DFT results

PET-OMat-S (machine-learned potential) predicts that Ga4As3Sb (space group Pmm2) has a formation enthalpy of -0.3 eV atom⁻¹. r2SCAN gives HfZrSe4 (space group Pmmn) a formation enthalpy of -1.2 eV atom⁻¹. LDA gives B4NPAs2 (space group Pmm2) (remark: doubtful: it includes the strain energy of another functional's geometry) a formation enthalpy of 0.3 eV atom⁻¹. PBE+D3(BJ) gives InB3N3P (space group Pmm2) a formation enthalpy of -0.1 eV atom⁻¹. PET-OMat-S (machine-learned potential) predicts that InGaAlSb3 (space group Imm2) has a formation enthalpy of -0.1 eV atom⁻¹. PBE gives an atomically thin sheet of GeSSe a formation enthalpy of -0.2 eV atom⁻¹. PBEsol gives CoPtNi2 (space group C2/m) a formation enthalpy of 0.0 eV atom⁻¹. PBEsol predicts that W2CoCu (space group P4/mmm) has a formation enthalpy of 0.2 eV atom⁻¹. PET-OMAD-S+D3(BJ) (machine-learned potential) predicts that Ge3Si3N8 (space group R-3m) has a formation enthalpy of -0.8 eV atom⁻¹. LDA predicts that PbGeBr6 (space group P312) has a formation enthalpy of -0.9 eV atom⁻¹. MACE-MPA-0 (machine-learned potential) gives HfWSi4 (space group Amm2) a formation enthalpy of -0.2 eV atom⁻¹. PBEsol predicts that barium sulfide (BaS) (space group F-43m) has a formation enthalpy of -1.9 eV atom⁻¹. Measurements on BaS (Fm-3m) find a formation enthalpy of -460 kJ/mol (298 K, tabulated standard enthalpy). r2SCAN gives MnPbO3 (space group R3c) (remark: not the ground state; doubtful: it includes the strain energy of another functional's geometry) a formation enthalpy of -1.7 eV atom⁻¹. TPSS predicts that TaW3Si8 (space group Cmmm) (remark: doubtful: it includes the strain energy of another functional's geometry) has a formation enthalpy of -0.4 eV atom⁻¹. PBEsol gives IrLi3N (space group Pm-3m) a formation enthalpy of 0.5 eV atom⁻¹. PBEsol gives C3Si2 (space group R3m) a formation enthalpy of 0.2 eV atom⁻¹.